Computed values

## Au₃Rh (Pm3̄m)
PET-OMAD-S (machine-learned potential) results
transverse speed of sound in a polycrystal: 1.303 km/s
elastic Debye temperature: 174.9 K

## CuSr (R3̄m)
DFT-HSE06 results
remark: doubtful
mean Fermi velocity: 5.996 10⁵ m/s

## orthorhombic perovskite InYO₃
DFT (LDA) results
calculated band gap: 2.65 eV
experiment: InYO3 (P63cm): band gap 3.8 eV (powder, diffuse reflectance edge)

## B₃P₂Bi (P3m1)
DFT-r2SCAN results
density of states within about 0.4 eV of the Fermi level: 0.077 states/eV per atom

## Ti₃ZrC₄ (I4/mmm)
DFT-HSE06 results
formation energy: -0.94 eV per atom

## Zn₃PdNi₂Rh₃Al₃ (Imm2)
DFT-r2SCAN results
density of states within about 0.4 eV of the Fermi level: 0.335 states/eV per atom
highest zone-centre vibration of the computed cell: 321.1 cm⁻¹

## Cu₂RhTa (I4̄m2)
MS1 results
formation energy: -0.21 eV per atom

## Nb₂TiN₃ (Cm)
PET-OMAD-S (machine-learned potential) results
bulk modulus: 285 GPa